Computed values

[r2SCAN meta-GGA] NaMgSb in P4/nmm, cadmium-for-sodium substitution, 12.5% Cd: cell parameter a = 4.642 angstrom, unit cell dimension c = 7.567 angstrom, mean dopant–neighbour distance over the 13 closest atoms = 3.591 angstrom, lattice volume change on a per-atom basis = -0.912 %
[r2SCAN meta-GGA] Hf4CuZn in P4/mmm, Ni substituting for Cu, 1 in 4: cell parameter a = 3.173 angstrom, unit cell dimension c = 11.23 angstrom, mean dopant–neighbour distance over the 12 closest atoms = 2.925 angstrom, lattice volume change on a per-atom basis = -0.595 %
[HSE06 hybrid DFT] RbKMnF₆ in F4̄3m: cell parameter a = 8.478 angstrom, D_calc = 3.199 g/cm^3, average nearest-neighbor distance = 2.072 angstrom, min. internuclear distance = 1.802 angstrom
[r2SCAN meta-GGA] LaYAgZn in P4mm: cell parameter a = 3.666 angstrom, unit cell dimension c = 7.448 angstrom, D_calc = 6.653 g/cm^3, average nearest-neighbor distance = 3.122 angstrom, min. internuclear distance = 3.066 angstrom
[r2SCAN meta-GGA] ordered NbNiGe₀.₅Si₀.₅ in Pmc2₁: cell parameter a = 3.707 angstrom, b-axis lattice constant = 7.119 angstrom, unit cell dimension c = 6.260 angstrom, D_calc = 8.121 g/cm^3, average nearest-neighbor distance = 2.423 angstrom, min. internuclear distance = 2.276 angstrom
[r2SCAN meta-GGA] Ruddlesden–Popper Sr₃Ti₂O₇ in I4/mmm, magnesium-for-titanium substitution, 1 in 8: cell parameter a = 3.919 angstrom, unit cell dimension c = 20.34 angstrom, mean dopant–neighbour distance over the 6 closest atoms = 2.027 angstrom, lattice volume change on a per-atom basis = 0.857 %
[r2SCAN meta-GGA] monoclinic barium bismuthate in C2/m: cell parameter a = 10.65 angstrom, b-axis lattice constant = 6.156 angstrom, unit cell dimension c = 6.214 angstrom, D_calc = 7.880 g/cm^3, average nearest-neighbor distance = 2.262 angstrom, angle between the a and c axes of the conventional cell = 125.3 deg [expt.: a = 6.182, b = 6.136, c = 8.663 Å (monoclinic distorted perovskite, ceramic, 300 K, X-ray powder diffraction, on the paper's own axes); BaBiO3 (orthorhombic): density 7.88 g/cm³]
[HSE06 hybrid DFT] AuCoF₆, 2D form: cell parameter a = 4.837 angstrom, b-axis lattice constant = 5.527 angstrom, z_max − z_min of the atomic positions = 2.991 angstrom
[GGA-PBEsol] Cu₂Cr₃SbS₈ in R3̄m, silver-for-copper substitution, 1 in 4: cell parameter a = 6.941 angstrom, unit cell dimension c = 17.76 angstrom, mean dopant–neighbour distance over the 4 closest atoms = 2.413 angstrom, lattice volume change on a per-atom basis = 2.130 %
[r2SCAN meta-GGA] HgZn₂SSe₂ in Pm: cell parameter a = 7.015 angstrom, b-axis lattice constant = 4.049 angstrom, unit cell dimension c = 10.02 angstrom
[r2SCAN meta-GGA] TaNb₂P₃ in Cm: cell parameter a = 34.53 angstrom, b-axis lattice constant = 3.332 angstrom, unit cell dimension c = 3.332 angstrom
[r2SCAN meta-GGA] Sc6PTe3Se2 in C2/m: cell parameter a = 6.882 angstrom, b-axis lattice constant = 11.94 angstrom, unit cell dimension c = 6.997 angstrom